First-principles data

Ag2PS3 (P312) by r2SCAN+rVV10 -> atomic volume 22 Å3/atom [measured: Ag2PS3 (P212121): volume = 20.21 Å³/atom (diffraction)]
NdNiGa$_{2}$ (Cmmm) by DFT (PBE) -> atomic volume 19 Å3/atom [measured: volume = 19.02 Å³/atom (diffraction)]